First-principles data

Task: estimate the PET-OMAD-S (machine-learned potential) result for Zn2MoO5 (C2) (at 6 GPa).
Answer: volume 12 Å³ per atom

Q: What does HISS+SOC give for Tl₂SnHg₂Te₄ (C2/m)?
A: The electron effective mass is 0.20 electron masses.

Task: estimate the r2SCAN-L result for dinickel phosphide (Ni₂P) (I4/mcm) (external pressure of 8 GPa) (remark: doubtful: it relaxed to a cell whose proportions differ from the given one's by over 8%).
Answer: density of states within about 0.2 eV of the Fermi level 0.548 states/eV per atom

Task: estimate the HSE06 result for HfPd₂Sn (Fm-3m) (at the lattice parameters of LiPd₂Sn).
Answer: density of states within about 0.2 eV of the Fermi level 0.269 states/eV per atom and mean Fermi velocity 6.856 10⁵ m/s

Q: What does B3LYP give for Y₃Lu₃WO₁₂ (R3) (remark: doubtful: it includes the strain energy of another functional's geometry)?
A: The energy of mixing from Y6WO12 and Lu6WO12 in the R-3 structure is 1.054 meV/atom.

Task: estimate the LDA result for PbCdSnS₃ (P3m1) ((0001) in-plane biaxial strain of -0.75%).
Answer: volume 22 Å³ per atom

Task: estimate the BEEF-vdW result for Sc2RuPd (P4/mmm).
Answer: volume 17 Å³ per atom

Q: What does HSE06 give for TiRhAs (F-43m)?
A: The lattice constant a is 5.823 Å, the density is 7.592 g/cm³, the mean distance to the nearest neighbour is 2.521 Å, the shortest distance from Ti to its first shell of neighbours is 2.521 Å and the longest distance from Ti to its first shell of neighbours is 2.521 Å.

Task: estimate the PBEsol result for ScPdNi4 (F-43m).
Answer: Poisson's ratio (Hill average) 0.296, longitudinal speed of sound in a polycrystal 5.978 km/s, transverse speed of sound in a polycrystal 3.219 km/s and elastic Debye temperature 462.2 K

Q: What does HSE06 give for CdHg₃Te₄ (R3m) (external pressure of 0.5 GPa)?
A: The volume is 35 Å³ per atom.

Q: What does r2SCAN give for Rb₂PdF₃Cl (Amm2) (shear strain of +2.25% between the [001] and [010] directions)?
A: The energy relative to the unstrained cell is 0.473 meV/atom and the shear stress is 0.300 GPa.

Q: What does PBEsol give for aluminium niobate (AlNbO₄) (F-43m)?
A: The volume is 24 Å³ per atom.

Q: What does LDA give for MnFeB2 (Amm2) (+4.5% biaxial strain in the (001) plane, other dimensions held)?
A: The magnetic moment is 0.9 μB per atom.
When unstrained MnFeB2 (alloy, Pnma) is measured, the saturation moment per atom is 0.6816 μB (magnetometry).

Task: estimate the PET-OMat-S (machine-learned potential) result for MnCo₂Pd (P4mm) (external pressure of 3 GPa).
Answer: volume 13 Å³ per atom

Task: estimate the HSE12 result for iron(II,III) sulfide (Fe₃S₄) (Fd-3m) (remark: doubtful).
Answer: calculated band gap 0.0 eV

Task: estimate the PBEsol+SOC result for TiMnTe₄ (P-3m1) (external pressure of 0.5 GPa).
Answer: density of states within about 0.2 eV of the Fermi level 0.656 states/eV per atom, largest spin moment on one atom 2.992 μB and largest orbital moment on one atom, in size 0.077 μB

Q: What does PBEsol give for HfAgPtPd (Pmmm)?
A: The formation energy is -0.6 eV per atom.

Q: What does r2SCAN give for PbHg2MgS4 (I-4)?
A: The hole mass (harmonic mean over directions) is 1.145 m_e, the elastic constant C11 is 60.65 GPa, the elastic constant C12 is 47.03 GPa, the elastic constant C13 is 48.26 GPa, the elastic constant C33 is 61.42 GPa and the elastic constant C44 is -0.22 GPa.

Q: What does vdW-DF-cx give for CdPbN₂ (I-42d)?
A: The volume is 17 Å³ per atom.

Q: What does OFR2 give for TaPt₂SSe₅ (P3m1) (external pressure of 2 GPa)?
A: The density of states within about 0.2 eV of the Fermi level is 0.292 states/eV per atom.

Task: estimate the HSE06 result for Fe₃Co₄Ge (P4/mmm) (external pressure of 4 GPa).
Answer: lowest optical phonon at the zone centre (negative if imaginary) 173.1 cm⁻¹

Q: What does r2SCAN give for Ga₂Al₂P₃As (P3m1)?
A: The calculated band gap is 1.5 eV.

Task: estimate the r2SCAN+SOC result for SrMgAu₂In₂ (P-3m1).
Answer: formation energy -0.6 eV per atom

Task: estimate the rSCAN result for MgZrRhCu (F-43m).
Answer: calculated band gap 0.0 eV

Q: What does r2SCAN give for In2Al5As4P3 (R3m)?
A: The calculated band gap is 1.3 eV.

Q: What does PBEsol give for Pt₆AuSb (Fm-3m)?
A: The volume is 16 Å³ per atom.

Q: What does WC give for calcium hydride (CaH₂) (Fm-3m) (remark: doubtful: it includes the strain energy of another functional's geometry)?
A: The energy relative to the Pnma structure is 44.89 meV/atom.

Task: estimate the r2SCAN result for Zn₂Cd₂SeS₂Te (Cm).
Answer: electron effective mass 0.15 electron masses

Q: What does r2SCAN+SOC give for Ta₂PtTi₃ (R-3m)?
A: The formation energy is -0.4 eV per atom.

Q: What does r2SCAN+D3(BJ) give for SrBiPO₆ (P312)?
A: The formation energy is -2.0 eV per atom.

Q: What does r2SCAN+D4 give for NaLiCdO2 (P3m1) (+3% biaxial strain in the (11-20) plane, other dimensions held) (remark: without LO-TO splitting)?
A: The highest zone-center phonon is 493 cm⁻¹.

Task: estimate the PET-OMat-S (machine-learned potential) result for C40 chromium disilicide (external pressure of 5 GPa).
Answer: volume 12 Å³ per atom
Measurements on CrSi2 (P6422) at ambient pressure find a volume of 12.02 Å³/atom (diffraction).